Calculated properties

Calculations on a BiCdPtPd(151) slab in #63 with r2SCAN yield a workfunction of 4.45 eV.
With the study of adsorption in HSE06 (starting from r2SCAN's structures), we obtain for the (001) surface of LiCu3Ti2O6 in C2/m a ΔE$_{ads}$(CO) at the HSE06 level of -1.49 eV.
With r2SCAN, we obtain for TlCd$_{3}$Zr$_{3}$LiB$_{4}$ in #156 a mass per unit volume of 7.45 g/cc, an E$_{hull}$ (compound itself excluded from the hull) of 69 meV/atom, a crystal binding energy relative to isolated atoms of 4.62 eV atom⁻¹ and a D(E$_{F}$) of 0.27 per eV per atom.
Calculations on a Na$_{3}$SbO(010) slab in #2 with r2SCAN (remark: perhaps lowered by a distortion) yield a surface energy per unit area of 0.36 J m⁻².
Calculations on NaRbSi$_{4}$O$_{9}$ in #146 with HSE06 yield a calculated energy band gap of 5.92 eV.
With r2SCAN+U+rVV10, we obtain for CoNi$_{2}$NaO$_{6}$ in #8 a calculated energy band gap of 1.78 eV.
Calculations on a H$_\text{i}$ center in SbAs$_{7}$O$_{20}$ in #1 with the study of a defect in DD-RSH-CAM (with r2SCAN+rVV10's lattice and size correction) yield a ΔE$_{form}$(H_i, q = +1, E$_{F}$ = E$_{VBM}$) from DD-RSH-CAM with a H$_{2}$(g) reservoir of -3.81 eV.
With r2SCAN, we obtain for Mn at infinite dilution in AlB2-type MgB$_{2}$ an enthalpy of solution of Mn substituting for Mg of -0.49 eV, a solution energy of Mn on the Mg site at saturation of 0.51 eV, a Mn_Mg defect relaxation volume ΔV$_{rel}$ of -4.7 Å³ and a solute–vacancy binding energy of Mn substituting for Mg of -0.09 eV.
Calculations on an inverse spinel Al$_{2}$MgO$_{4}$(001) slab in #91 with r2SCAN yield a surface energy per unit area of 1.80 J m⁻². Experiment gives Al2MgO4 (spinel, Fd-3m) a mean surface energy of 1.8 J/m² (surface enthalpy, derived indirectly, oxide melt solution calorimetry).
With r2SCAN+rVV10, we obtain for Nb$_{2}$SnTlS$_{4}$ in #187 a mass per unit volume of 6.43 g/cc, an E$_{hull}$ (compound itself excluded from the hull) of 7 meV/atom, a crystal binding energy relative to isolated atoms of 5.00 eV atom⁻¹ and a D(E$_{F}$) of 0.23 per eV per atom.
Calculations on skutterudite-type NiP$_{3}$ (compare: mixture) with RPBE against the same mixture yield a ΔE$_{RPBE}$ vs. competing-phase mixture of -16 meV/atom.
With HSE06 with spin-orbit coupling where it matters, at 300 K, we obtain for ZnMg$_{4}$O$_{5}$ in #87 an electron density-of-states effective mass (HSE06) of 0.35 m₀.
With r2SCAN, we obtain for antiperovskite AlLa$_{3}$N a formation enthalpy of -0.88 eV atom⁻¹.
With a search for surface states (r2SCAN+rVV10), we obtain for Be$_{6}$Mg$_{2}$Te$_{3}$Se$_{5}$ in #1 (remark: may differ on a face or cut of like energy) a calculated extension of empty surface states into the gap from the conduction band edge of 0.12 eV, a calculated band gap narrowing due to occupied surface states of 0.00 eV and a calculated part of the energy gap E$_{g}$ taken up by surface states of 0.12 eV.
With RPBE, we obtain for CuMg$_{2}$ in #140 (slab: large) a DFT-RPBE adsorption energy E$_{ads}$ of H of -0.14 eV.
Calculations on Ir$_{2}$Y$_{2}$CaGeSi$_{2}$ in #63 with r2SCAN yield a net magnetization of 0.00 μB per atom.
With r2SCAN, we obtain for Cu$_{4}$PtPd$_{2}$ in #166 an average volume per atom of 13.2 Å³/atom.
With r2SCAN, we obtain for ScBaGe in #139 a shear modulus of 25 GPa and a Young's modulus of 59 GPa.
Calculations on WN$_{2}$ in #181 (gap: own, wavelength: 1000, thickness: 500) with r2SCAN yield a calculated absorption onset offset E$_{onset}$ − E$_{g}$ of 0.25 eV, a calculated Kane energy parameter of the lowest vertical band-to-band transition of 1.06 eV, a n at 1000 nm of 3.02 and a Δn(1000 nm) of 0.164.
With the study of a defect (r2SCAN, against HSE06's band edges), we obtain for interstitial Cu in beta-Y2Si2O7 in C2/m a defect formation energy E$_{f}$ (E$_{F}$ at midgap, most favorable chemical potentials) of 2.52 eV and a formation energy of interstitial Cu at mid-gap, referenced to elemental Cu of 2.52 eV.
With r2SCAN+rVV10, we obtain for NbReO6 in P21 a formation enthalpy of -2.14 eV atom⁻¹.
With r2SCAN, we obtain for an Al$_{2}$WTi(101) slab in #139 a surface energy per unit area of 2.23 J m⁻².
With r2SCAN, we obtain for a neutral Vac$_\text{Ca}$ center in PtCaSi in #198 a net moment change per monovacancy (ΔM$_{vac}$) of 0.00 μB.
Calculations on CuTe in #164 with r2SCAN yield a net magnetization of 0.00 μB per atom.
Calculations on Hf3ZrN2 in C2/m with r2SCAN yield a mass per unit volume of 11.52 g/cc, an E$_{hull}$ (compound itself excluded from the hull) of 9 meV/atom, a crystal binding energy relative to isolated atoms of 7.08 eV atom⁻¹ and a D(E$_{F}$) of 0.73 per eV per atom.
With r2SCAN+U, we obtain for V$_{4}$O$_{9}$ in #60 an average volume per atom of 13.4 Å³/atom. When V4O9 (Pnma) is measured, the volume is 11.76 Å³/atom (diffraction).
With HSE06, we obtain for LiMgBeSi2B11 in Cmc21 a calculated energy band gap of 1.98 eV.
Calculations on spinel V$_{2}$ZnO$_{4}$ with r2SCAN yield a shear modulus of 72 GPa and a Young's modulus of 191 GPa.
With r2SCAN, we obtain for Fe3Co14Ni6B6 in R-3m a bulk modulus K of 237 GPa.
With r2SCAN, we obtain for a PtIr$_{3}$P$_{2}$(001) slab in #109 a surface energy per unit area of 1.72 J m⁻².
Calculations on Ba8Ag2SnTe5 in I4/mmm with r2SCAN+rVV10 yield an average volume per atom of 42.9 Å³/atom.
With r2SCAN+U, we obtain for a VAl$_{3}$O$_{6}$(10-2) slab in #2 an ionization potential of 4.83 eV.